Calculated properties

DFT-PBE run on Fe2PtCo (Pmmm, orthorhombic) finished: formation energy = -0.1 eV atom⁻¹
DFT (r2SCAN) run on SmPd2Ga2 (I4/mmm, tetragonal), -1.6% uniaxial strain along [100] finished: electronic DOS in a window of about ±0.2 eV centered on the Fermi energy = 1.278 states/eV per atom, spin polarization P close to the Fermi level = 57.95 %, largest atomic spin magnetic moment = 5.336 μB
DFT (r2SCAN) run on TaC (P3m1), at 4 GPa finished: electronic DOS in a window of about ±0.4 eV centered on the Fermi energy = 0.370 states/eV per atom
DFT-PBEsol run on InAl3O6 (Cm, monoclinic) finished: ⟨dNN⟩ (In site, 5-fold coordination) = 2.086 angstrom
EAM (force field) run on hcp Au finished: V/N = 17 Å^3/atom [expt.: volume 17.77 Å³/atom (diffraction)]
DFT-PBEsol run on HfTiSn2S8 (C2/m, monoclinic) (remark: doubtful: it includes the strain energy of another functional's geometry) finished: formation energy = -0.9 eV atom⁻¹
HSE06@PBE run on SnPbGeSi3N8 (Pm, monoclinic) finished: calculated smallest valence-to-conduction band gap at the same k-point = 2.310 eV
PET-MAD-S 1.6 (machine-learned potential) run on MgZn3O4 (P3m1), +2% uniaxial strain along [0001], other dimensions held finished: energy difference ΔE with respect to the unstrained lattice = 2.979 meV/atom, longitudinal stress in uniaxial tension (+) or compression (−) = 4.029 GPa
MACE-MPA-0 (machine-learned potential) run on GeTiCSn (Pmm2, orthorhombic) (remark: doubtful: it relaxed to a cell whose proportions differ from the given one's by over 8%) finished: V/N = 20 Å^3/atom
DFT (r2SCAN) run on SnGe2SiO8 (C2/m), -0.5% biaxial strain in the (001) plane finished: V/N = 10 Å^3/atom
DFT-PBE run on B2 NiSi finished: formation energy = -0.3 eV atom⁻¹ [expt.: NiSi (Pnma): formation enthalpy -85.772 kJ/mol]
DFT-PBEsol run on GeSi2 (Imma, orthorhombic), at 3 GPa finished: V/N = 20 Å^3/atom
DFT (r2SCAN) run on SbBiN2O (Cc), +1.8% shear strain between [010] and [001] finished: energy difference ΔE with respect to the unstrained lattice = 0.662 meV/atom, shear stress component = 0.707 GPa
DFT (LDA) run on Ti4CN3 (R-3m, rhombohedral), -0.75% biaxial strain in the (0001) plane finished: electronic DOS in a window of about ±0.2 eV centered on the Fermi energy = 0.351 states/eV per atom
DFT-PBEsol run on LaRu3Pb2 (P6/mmm) finished: formation energy = 0.2 eV atom⁻¹
PET-OMat-S (machine-learned potential) run on zinc blende HgSe, +2.4% biaxial strain in the (001) plane finished: V/N = 31 Å^3/atom [expt.: unstrained HgSe (F-43m): volume 28.15 Å³/atom (diffraction)]
AM05 run on rutile TiO2 (remark: doubtful: it includes the strain energy of another functional's geometry) finished: formation energy = -3.0 eV atom⁻¹ [expt.: formation enthalpy -225.7 kcal/mol (rutile)]
DFT (r2SCAN) run on KNaNiF4 (Fmm2), +1% biaxial strain in the (110) plane finished: V/N = 14 Å^3/atom
DFT-PBE run on In4AlP5 (R3m, rhombohedral) finished: cell parameter a = 4.147 angstrom, c-axis length = 50.84 angstrom, ρ = 4.218 g cm⁻³, mean distance to the closest neighbouring atom = 2.513 angstrom
GW (G₀W₀@PBEsol) run on CaMg2Bi2 (P-3m1, trigonal) finished: calculated bandgap = 1.0 eV
DFT-PBEsol run on La3FeAl2O9 (P4/mmm, tetragonal), -2.4% biaxial strain in the (001) plane finished: cell parameter a = 3.684 angstrom, c-axis length = 11.60 angstrom, ρ = 7.069 g cm⁻³, mean distance to the closest neighbouring atom = 2.010 angstrom, shortest O–X distance (X in the first shell) = 1.842 angstrom, longest O–neighbour distance in the first coordination sphere = 1.965 angstrom
GFN1-xTB (tight binding) run on WZrS3Se (P3m1, trigonal), at 6 GPa finished: electronic DOS in a window of about ±0.2 eV centered on the Fermi energy = 0.456 states/eV per atom
PBE0@PBE run on BiSb5Se9, sheet finished: calculated bandgap = 1.5 eV
SevenNet-l3i5 (machine-learned potential) run on Ti3Mo3Al2C4 (P3m1, trigonal) finished: V/N = 13 Å^3/atom